Calculated properties

r²SCAN+rVV10 run on AgCuGeTe4Zn (I-4, #82) finished: mean atomic volume = 28 Å³/atom
r²SCAN+rVV10 run on ScRuSi (P-62m) finished: mean atomic volume = 15 Å³/atom
HSE06 run on langasite-type BTGS finished: mean atomic volume = 14 Å³/atom [lab value: volume = 14.17 Å³/atom (298 K, diffraction)]
r2SCAN run on LaIn5 intermetallic (Immm, #71) finished: mean atomic volume = 27 Å³/atom
r²SCAN+rVV10 run on mercury zinc sulfide (HgZn4S5) (R3m, #160) finished: mean atomic volume = 20 Å³/atom
r2SCAN run on CClGdN2 (P2_1/m, #11) finished: mean atomic volume = 15 Å³/atom
r2SCAN run on MgZnSeS (P3m1) finished: mean atomic volume = 23 Å³/atom
r²SCAN+U+rVV10 run on nickel manganese oxide (NiMn3O8) (R-3m, #166) finished: mean atomic volume = 10 Å³/atom
r²SCAN+rVV10 run on terbium tin selenide (Tb4SnSe3) (I4/mmm, #139) finished: mean atomic volume = 25 Å³/atom
r²SCAN+rVV10 run on GeSc4Te3 (Cmmm, #65) finished: mean atomic volume = 24 Å³/atom
r²SCAN+rVV10 run on lead tin telluride (Pb3SnTe4) (P4/mmm, #123) finished: mean atomic volume = 34 Å³/atom
r²SCAN+rVV10 run on Sc3SnN2 (P63/mmc) finished: mean atomic volume = 15 Å³/atom
r2SCAN run on SrBrCl (Pnma) finished: mean atomic volume = 28 Å³/atom
PBEsol run on titanium zinc germanide (TiZn2Ge) (P4/mmm, #123) finished: mean atomic volume = 14 Å³/atom
r2SCAN run on B2CaO6Pb (R-3, #148) finished: mean atomic volume = 12 Å³/atom
r²SCAN+U run on orthorhombic holmium chromite finished: mean atomic volume = 11 Å³/atom
r2SCAN run on Mg2HfSn(SO4)6 (R3) finished: mean atomic volume = 14 Å³/atom
r²SCAN+rVV10 run on silver hafnium telluride (Ag2HfTe3) (C2/m, #12) finished: mean atomic volume = 28 Å³/atom
r²SCANh run on barium metaniobate (BaNb2O6) (Pmc2_1, #26) finished: mean atomic volume = 14 Å³/atom [lab value: BaNb2O6 (P21/c): volume = 13.86 Å³/atom (diffraction)]
r²SCAN+rVV10 run on ZnHfN2 (P3m1) finished: mean atomic volume = 12 Å³/atom
r2SCAN run on Ti3SiC (Pm-3m) finished: mean atomic volume = 14 Å³/atom
r2SCAN run on neodymium gallium telluride (NdGaTe2) (R-3m, #166) finished: mean atomic volume = 33 Å³/atom
r2SCAN run on CaMgAl3 (I-4m2) finished: mean atomic volume = 22 Å³/atom
r2SCAN run on MgO8Sb4 (P1, #1) finished: mean atomic volume = 16 Å³/atom